Simulation summary

Crystal; Space group; System; Functional; Remark; Result; observed
ZnSe2C2O6F6; R-3; -; rVV10; -; mean electron effective mass 0.92 electron masses; -
MnP-type cobalt monophosphide; -; -; r2SCAN+rVV10; -; volume 11 Å³ per atom; volume = 11.66 Å³/atom (diffraction)
Sc4PdNi2Cu; R-3m; +1% biaxial strain in the (10-10) plane; PBEsol; -; "density of states within about 0.2 eV of the Fermi level 0.664 states/eV per atom; energy relative to the unstrained cell 1.853 meV/atom; mean in-plane stress, positive in tension 1.799 GPa"; -
Zr8LiPdAg2; I4/mmm; -; PET-OMat-S (machine-learned potential); -; volume 21 Å³ per atom; -
stannite Cu2HgSnSe4; -; +0.5% uniaxial strain along [110]; r2SCAN; -; lowest optical phonon at the zone centre (negative if imaginary) 35.77 cm⁻¹; -
PbSi3; P3m1; -; TASK; -; density of states within about 0.2 eV of the Fermi level 0.074 states/eV per atom; -
SnGeO4; I41md; -; PET-OMat-S (machine-learned potential); -; "mean lattice thermal conductivity at 300 K 12.69 W/(m K); lattice thermal conductivity across the c axis at 300 K 9.264 W/(m K); lattice thermal conductivity along the c axis at 300 K 19.54 W/(m K); mean lattice thermal conductivity at 300 K with a single isotope of each element 12.97 W/(m K)"; -
Al4NP2As; R3m; at 6 GPa; r2SCAN; -; computed smallest direct gap 0.344 eV; -
Ag4I3Cl; Pm-3m; -; r2SCAN; -; volume 27 Å³ per atom; -
bismuth sulfide; R-3m; -; vdW-DF-cx; -; computed band gap 0.8 eV; Bi2S3 (orthorhombic, Pnma): band gap = 1.3 eV
SrAs2SeS3; P1; -; PBEsol; doubtful: it relaxed to a cell whose proportions differ from the given one's by over 8%; volume 26 Å³ per atom; -
silica; C2221; +4.5% uniaxial strain along [001], other dimensions held; TASK; doubtful: the cell's symmetry or starting geometry may have kept it from a lower structure; computed smallest direct gap 8.661 eV; unstrained SiO2 (P42/mnm): optical gap = 8.75 eV (single crystal, 290 K, optical absorption threshold)
CaAg2GeS4; I222; +0.75% uniaxial strain along [100]; HSE06; -; lowest optical phonon at the zone centre (negative if imaginary) 42.80 cm⁻¹; -
Zr2InN; R-3m; -; PBEsol; -; formation energy -1.2 eV per atom; -
NbVB4; Pmma; 2 + 2 superlattice; PBEsol; -; formation energy -0.8 eV per atom; -
HfPtSi; F-43m; -; SCAN; -; computed smallest direct gap 2.443 eV; -
Ba6ZrSe2S6; Fm-3m; -; r2SCAN; -; volume 34 Å³ per atom; -
Sr3BaS4; Pm-3m; -; PBEsol; -; computed smallest direct gap 2.125 eV; -
Cd3Hg2SSe4; R3m; -; vdW-DF3-opt1; -; formation energy -0.4 eV per atom; -
Ta2O5; Pmmn; -; r2SCAN+D3(BJ); without LO-TO splitting; highest zone-center phonon frequency 1014 cm⁻¹; -
F; Cmce; at 1 GPa; rVV10; -; lowest optical phonon at the zone centre (negative if imaginary) 48.19 cm⁻¹; -
Ir4In4AlB; C2/m; -; BEEF-vdW; -; volume 17 Å³ per atom; -
FrRb2Ag3As2; R-3m; on the lattice of FrRb2Ag3P2; HSE06; -; computed smallest direct gap 1.942 eV; -
CoSi2; Cmce; -; r2SCAN; -; computed band gap 0.0 eV; -
B1 gallium nitride; -; -; r2SCAN; -; "mean lattice thermal conductivity at 300 K 11.68 W/(m K); mean lattice thermal conductivity at 300 K with a single isotope of each element 11.74 W/(m K)"; GaN (P63mc): thermal conductivity = 2 W/(cm K) (approximate)
ScSbS2F2; Pmn21; -; LDA; doubtful: it includes the strain energy of another functional's geometry; formation energy -2.1 eV per atom; -
TiAuIn2; P4/mmm; -; HSE06; -; volume 19 Å³ per atom; -
MgCdZn3Te5; Imm2; -; PBEsol; -; "hole mass (harmonic mean over directions) 0.243 m_e; shear modulus (Hill average) 18.09 GPa; Young's modulus (Hill average) 47.88 GPa; Poisson's ratio (Hill average) 0.323; longitudinal speed of sound in a polycrystal 3.598 km/s"; -
LaInGe2; P-3m1; -; HSE06; -; "density of states within about 0.4 eV of the Fermi level 0.295 states/eV per atom; highest zone-centre vibration of the computed cell 198.0 cm⁻¹"; -
Nb4Ta3Mo2; P-3m1; -; PBEsol+DMFT; -; "largest lasting moment of a d shell in the paramagnet 0.116 μB; largest instantaneous moment of a d shell 1.755 μB; mass enhancement of the quasiparticles 1.063"; -
Mg2ZnBe3As3H3; R3; -; PBEsol; -; "density of states within about 0.4 eV of the Fermi level 0.123 states/eV per atom; highest zone-centre vibration of the computed cell 1553 cm⁻¹"; -
GaAl3PAs3; Cm; -; HSE06; -; volume 22 Å³ per atom; -